First-principles data

Compound; Symmetry; Case; expt.; Functional; Result
NdAlSi2; P-3m1; +0.8% biaxial strain in the (0001) plane; -; GGA-PBEsol; "lattice constant a 4.127 Å; unit-cell edge length c 10.93 Å; mass density 4.682 g/cm3; average nearest-neighbor distance 2.590 Å; smallest first-neighbour distance of neodymium 2.995 Å; longest Nd–X distance (X = first-shell neighbor) 3.469 Å"
C6H3F3; C2/c, No. 15; at 2 GPa; C6H3F3 (C2/c): a = 7.424, b = 11.59, c = 7.047 Å (single crystal, 233 K, single-crystal X-ray diffraction, on the paper's own axes); HSE06+D3; "lattice constant a 7.713 Å; lattice constant b 10.64 Å; unit-cell edge length c 6.648 Å; mass density 1.884 g/cm3; average nearest-neighbor distance 1.209 Å; smallest first-neighbour distance of hydrogen 1.076 Å"